Calculated properties

At the SG4 level, delafossite InCuO2 shows a cell volume per atom of 13.7 Å³ per atom. Measurements on it find a volume of 13.60 Å³/atom (diffraction).
According to PBEsol, KLi2VSe4 (I-42m) has a cell volume per atom of 24.9 Å³ per atom.
At the optB88-vdW level, P (P2/m) shows a cell volume per atom of 20.7 Å³ per atom. In the lab, P (Cmce) shows a volume of 19.03 Å³/atom (293 K, diffraction).
At the r²SCAN level, PbSi4C (Imm2) shows a cell volume per atom of 19.3 Å³ per atom.
At the OFR2 level, HfRh2Zn (P4/mmm) shows a cell volume per atom of 14.8 Å³ per atom.
According to r²SCAN, AlSiCN (P3m1) (-1.5% (11-20) biaxial strain) has a cell volume per atom of 10.1 Å³ per atom.
According to PBEsol0+SOC, PtS (P42/mmc) has a cell volume per atom of 18.2 Å³ per atom. When it is measured, the volume is 18.36 Å³/atom (diffraction).
At the mBEEF level, SrCo2B2N (I4/mmm) (at a pressure of 5 GPa) shows a cell volume per atom of 10.7 Å³ per atom.
At the r²SCAN level, BaMg2P2 (I4/mmm) shows a cell volume per atom of 24.0 Å³ per atom.
According to HSE06, Al2BAs3 (I-4m2) has a cell volume per atom of 19.6 Å³ per atom.
At the r²SCAN level, CsRb2ReO4 (I-4) (+1.6% (001) biaxial strain) shows a cell volume per atom of 22.2 Å³ per atom.
At the SCAN+rVV10 level, BeMg3Te4 (Cm) (-0.5% uniaxial deformation along [010]) shows a cell volume per atom of 30.3 Å³ per atom.